{"compound": "PtNi3Cu2Al4", "space_group": "P3m1", "system": "+0.5% biaxial strain in the (10-10) plane", "method": "PW91", "V/N [Å3/atom]": 14.2}
{"compound": "GaBN2", "space_group": "P3m1, #156", "system": "+1.6% isotropic strain within the (0001) plane", "method": "r2SCAN", "strain energy per atom [meV per atom]": 6.805, "mean in-plane stress (negative in compression) [GPa]": 8.112}
{"compound": "Mg4MnO5", "space_group": "I4/mmm", "method": "MACE-MPA-0 (machine-learned potential)", "lowest q = 0 optical phonon frequency ν_opt (minus sign if imaginary) [cm^-1]": 123.7}
{"compound": "GeBi2Te4", "space_group": "R3m, #160", "method": "rVV10", "V/N [Å3/atom]": 34.1, "expt.": "GeBi2Te4 (R-3m): volume 29.61 Å³/atom (diffraction)"}
{"compound": "Sn2Hf2TeS3Se4", "system": "nanosheet, under an in-plane biaxial strain of +2%", "method": "HSE06@PBE", "calculated Eg (direct) [eV]": 0.956}
{"compound": "NiPtFeMn", "space_group": "Cmmm, #65", "method": "PBEsol", "largest atomic spin magnetic moment [μB]": 2.981}
{"compound": "ZnSiN2", "space_group": "R3m", "method": "PET-MAD-S 1.6+D3(BJ) (machine-learned potential)", "stiffness matrix element C44 [GPa]": 82.57, "Poisson's ratio (Voigt–Reuss–Hill average)": 0.279, "longitudinal acoustic velocity (polycrystalline average) [km/s]": 8.157, "speed of sound (shear waves, polycrystal) [km/s]": 4.520, "ΘD (elastic) [K]": 688.5}
{"compound": "NbHfN2", "space_group": "P4/mmm, #123", "method": "SCAN", "density of states N(E) averaged over approximately EF ± 0.2 eV [states/eV per atom]": 0.409, "mean magnitude of the group velocity on the Fermi surface [10⁵ m/s]": 8.920}
{"compound": "AlCoNb", "space_group": "Amm2, #38", "system": "-1% uniaxial deformation along [010]", "method": "PBEsol", "V/N [Å3/atom]": 13.6}
{"compound": "ZrHf3O8", "space_group": "Pm-3m, #221", "method": "PBE+U", "average electron effective mass [m_0]": 0.89}
{"compound": "antifluorite rubidium telluride", "method": "PBE+D2", "εs": 5.0}
{"compound": "GaAl5P6", "space_group": "Cm", "system": "-2.4% uniaxial strain along [010]", "method": "PBEsol", "V/N [Å3/atom]": 20.2}
{"compound": "ilmenite-type ZnSnO3", "space_group": "R-3", "method": "rigid-ion Morse (force field)", "V/N [Å3/atom]": 11.2}
{"compound": "Nb2LuLaO8", "space_group": "C2, #5", "method": "PBE", "mean bond length between the Lu site and its 8 nearest neighbours [Å]": 2.360}
{"compound": "HfAl2CaO6", "space_group": "R32, #155", "method": "MACE-MPA-0+D3(BJ) (machine-learned potential)", "V/N [Å3/atom]": 9.9}
{"compound": "Ga2Ru", "space_group": "Fddd, #70", "method": "r2SCAN", "calculated density [g/cc]": 9.512, "average nearest-neighbor distance [Å]": 2.557, "lattice constant a [Å]": 4.727, "length of lattice vector b [Å]": 8.187, "lattice parameter c [Å]": 8.680, "mean bond length between the Ga site and its 10 nearest neighbours [Å]": 2.664, "expt.": "a = 8.19, c = 8.712 Å (orthorhombic TiSi2 type, ceramic, powder XRD, on the paper's own axes)"}
{"compound": "AgRu", "space_group": "P-6m2, #187", "method": "LDA", "mean magnitude of the group velocity on the Fermi surface [10⁵ m/s]": 3.159}
{"compound": "Al5Ni3CoRu", "space_group": "Amm2, #38", "method": "LDA", "net spin moment [Bohr magnetons per atom]": 0.02}
{"compound": "HgSnSeTe", "space_group": "P4/mmm", "method": "PET-MAD-S 1.6 (machine-learned potential)", "stiffness matrix element C44 [GPa]": 14.07, "Poisson's ratio (Voigt–Reuss–Hill average)": 0.312, "longitudinal acoustic velocity (polycrystalline average) [km/s]": 3.182, "speed of sound (shear waves, polycrystal) [km/s]": 1.663, "ΘD (elastic) [K]": 182.6}
{"compound": "AlCr2VO6", "space_group": "R3, #146", "system": "(0001) in-plane biaxial strain of +2%, no out-of-plane cell relaxation", "method": "HSEsol", "remark": "not the ground state", "net spin moment [Bohr magnetons per atom]": 0.80}
{"compound": "CsHg4As3", "space_group": "P4/mmm", "method": "LDA", "density of states N(E) averaged over approximately EF ± 0.2 eV [states/eV per atom]": 0.311}
{"compound": "ThAsSe", "space_group": "P4/nmm, #129", "method": "PBEsol", "density of states N(E) averaged over approximately EF ± 0.2 eV [states/eV per atom]": 0.370}
{"compound": "FeSrNS2", "space_group": "P4/mmm, #123", "method": "PBEsol", "remark": "doubtful: it includes the strain energy of another functional's geometry", "ΔEf [eV per atom]": -0.62}
{"compound": "Sn2CGe", "space_group": "P-4m2, #115", "method": "PET-OMAD-S (machine-learned potential)", "ΔEf [eV per atom]": 0.56}